DFT results

| Formula | Space group | lab value | Theory | Result |
|---|---|---|---|---|
| CuMg30NbO32 | P4/mmm | - | r²SCAN | electron band mass 10.00 m₀ |
| C11H20Cl3GaN2 | P-1 | - | r2SCAN+rVV10 | average net Bader charge per N atom -1.31 e; average net Bader charge per H atom 0.03 e; average net Bader charge per Ga atom 1.59 e; average net Bader charge per C atom 0.21 e; average net Bader charge per Cl atom -0.64 e |
| SrCu2Ge2 | I4/mmm | - | r²SCAN | n(Cu 3d) per atom summed over filled states 9.7; Cu 3d-band center vs. E_F (occupied states) -3.25 eV; n(Ge 4s) per atom summed over filled states 1.6; Ge 4s-band center vs. E_F (occupied states) -8.65 eV; n(Ge 4p) per atom summed over filled states 3.5; Ge 4p-band center vs. E_F (occupied states) -2.81 eV |
| Fr3WF7 | P4/mbm | - | r2SCAN+U | V_zz at the W nucleus -29.8 ×10²¹ V/m²; electric field gradient asymmetry η at the tungsten nucleus 0.05 |
| O3Tb2 | C2/m, monoclinic | volume = 14.19 Å³/atom (diffraction) | r²SCAN | V/N 14.0 A^3/atom |
| Ga2InRh5Y2 | P4/mbm, tetragonal | - | r²SCAN | theoretical E_gap 0.00 eV |
| SrPt(PO4)2 | C2/m | - | r²SCAN | distance to the convex hull 0.0 meV per atom; atomisation energy per atom 5.29 eV/atom; mass density 5.14 g/cm³; E_form (SOC) -2.218 eV/atom |
| CuGaInO4 | R3m, rhombohedral | - | r2SCAN+U | n(Cu 3d) per atom summed over filled states 9.2; mean energy of the filled copper 3d states measured from the valence band edge -4.20 eV; n(In 5s) per atom summed over filled states 0.6; mean energy of the filled indium 5s states measured from the valence band edge -6.57 eV; n(In 5p) per atom summed over filled states 0.7; mean energy of the filled indium 5p states measured from the valence band edge -4.89 eV |